Computed values

formula, symmetry, system, expt., theory, remark, result
Ca₂SnO₄, Pbam, "gap: HSE06, wavelength: 589, thickness: 500", -, "r2SCAN with independent particles and HSE06's gap, at 589 nm", -, refractive index at 589 nm (for photon energies below the direct gap) 1.90; birefringence at 589 nm (if below the direct band gap) 0.035
ZrMoGe, P4/nmm, -, -, r²SCAN, -, volume 17.7 A^3/atom
NaH, Fm-3m, -, -, r2SCAN+rVV10, -, magnetic moment per atom 0.00 μB/atom
L12-ordered CuAu₃, -, -, -, isotropic Eliashberg theory in PBEsol, -, superconducting transition temperature from isotropic Eliashberg theory 0.0 K
Rb₂Ge₂Si₂O₇, P-31m, -, -, HSE06, -, calculated E_g^dir 4.44 eV
Ba₂H₂ICl, P4mm, -, -, r2SCAN+rVV10, -, volume 26.6 A^3/atom
LuAgSe2, R-3m, -, -, HSE06, -, energy above the convex hull of competing phases 31 meV per atom
BaAcGaSi3, P3m1, -, -, "r2SCAN, for the best-conducting or the mean polarisation", above a zero of ε1 at 2.38 eV that is too damped to count, lowest plasmon energy ħω_p (highest-conductivity or averaged polarization) 12.45 eV
Hg₂GeSe₂S₂, P2₁, -, -, "r2SCAN, averaged at 300 K", -, mean hole effective mass m_h* 0.93 mₑ
C14 Laves phase ZrTc₂, -, -, -, r²SCAN, -, Fermi velocity 3.36 10⁵ m/s
BaAcTl2, Amm2, -, -, r²SCAN, -, magnetic moment per atom 0.00 μB/atom
Ba₂P₇Br, P2₁/m, -, -, r2SCAN+rVV10, -, ρ 3.70 g/cm^3; energy above the convex hull of competing phases -28 meV per atom; crystal binding energy relative to isolated atoms 4.02 eV/atom
BaHSI, P6₃mc, -, -, HSE06, -, calculated E_g^dir 4.92 eV
cristobalite-like BPO₄, -, "gap: HSE06, wavelength: 589, thickness: 500", "electronic permittivity 2.7 (tetragonal I-4, single crystal, in the basal plane, 300 K, FTIR reflectivity)", r2SCAN with independent particles and HSE06's gap, -, variation of the optical absorption onset with polarisation 0.03 eV; α at λ = 589 nm 0.00 per μm; high-frequency dielectric constant ε_∞ in the independent-particle approximation 2.48; Abbe number V_d 103.4
ThTe2I2, P-1, -, -, HSE06, -, calculated E_g^dir 1.95 eV
Li₂CaTl, Fm-3m, -, -, "r2SCAN, for the best-conducting or the mean polarisation", above a zero of ε1 at 1.29 eV that is too damped to count, lowest plasmon energy ħω_p (highest-conductivity or averaged polarization) 10.47 eV